Computed values

1. V2WSi2 (P4/mbm): DFT (PBEsol) volume 13 Å³ per atom
2. SnSi$_{3}$ (tin silicide) (P$\bar{6}$m2, No. 187), -0.5% uniaxial strain along [0001]: PET-OMat-S (machine-learned potential) volume 24 Å³ per atom
3. Nb$_{2}$S$_{5}$ (niobium sulfide) (C2/m, No. 12): r2SCAN meta-GGA (remark: doubtful: it relaxed to a cell whose proportions differ from the given one's by over 8%) volume 29 Å³ per atom
4. Be$_{2}$Sn$_{2}$PAs$_{3}$ (C2, No. 5), +1.5% biaxial strain in the (001) plane: PET-OMAD-S (machine-learned potential) volume 22 Å³ per atom
5. Al$_{2}$O$_{3}$ (aluminum oxide) (R3m, No. 160), +2.4% biaxial strain in the (10-10) plane: rMS-RPBEl volume 10 Å³ per atom [lab value: unstrained Al2O3 (R-3c): volume = 8.48 Å³/atom (diffraction)]
6. wurtzite InP: MACE-MPA-0 (machine-learned potential) volume 27 Å³ per atom [lab value: InP (F-43m): volume = 25.27 Å³/atom (diffraction)]
7. Na$_{2}$AgNbO$_{4}$ (sodium silver niobium oxide) (I$\bar{4}$2m, No. 121): MACE-MPA-0 (machine-learned potential) volume 17 Å³ per atom
8. HfTaCu (P4/nmm): vdW-DF2 volume 19 Å³ per atom